Simulation summary

Cd3SSeTe (space group No. 44), on the lattice of Hg3SSeTe by DFT-PBEsol => calculated direct band gap 0.399 eV
InB2P3 (space group No. 42) by r2SCAN+rVV10 => formation energy 0.13 eV atom⁻¹
TaMoS4 (space group C2/m), +3% uniaxial strain along [010] by PBE+D3(BJ) => a-axis length 24.41 Å, unit-cell parameter b 3.329 Å, lattice constant c 5.561 Å, density ρ 6.112 g/cm^3, mean nearest-neighbour distance 2.423 Å, min. S–1NN distance 2.407 Å
W2S3Se (space group No. 164), +2.4% biaxial strain in the (0001) plane, other dimensions held by PBE+D3(BJ) => lowest optical-branch frequency at the BZ center (negative for an imaginary mode) 17.02 cm-1
Ca2SrF6 (space group No. 139), +2% biaxial strain in the (001) plane by r2SCAN+D3(BJ) => volume per atom 14.6 Å³/atom
V3RuO8 (space group No. 65) by PET-OMat-S (machine-learned potential) (remark: doubtful: it relaxed to a cell whose proportions differ from the given one's by over 8%) => volume per atom 10.4 Å³/atom
enargite-type copper selenophosphate by DFT-PBEsol => calculated bandgap 0.00 eV; vs measured: optical gap = 1.4 eV (at room temperature, by diffuse reflectance, on a powder)
NiCo4Rh (space group No. 156), +2.25% uniaxial strain along [1-100], other dimensions held by DFT-PBEsol => calculated bandgap 0.00 eV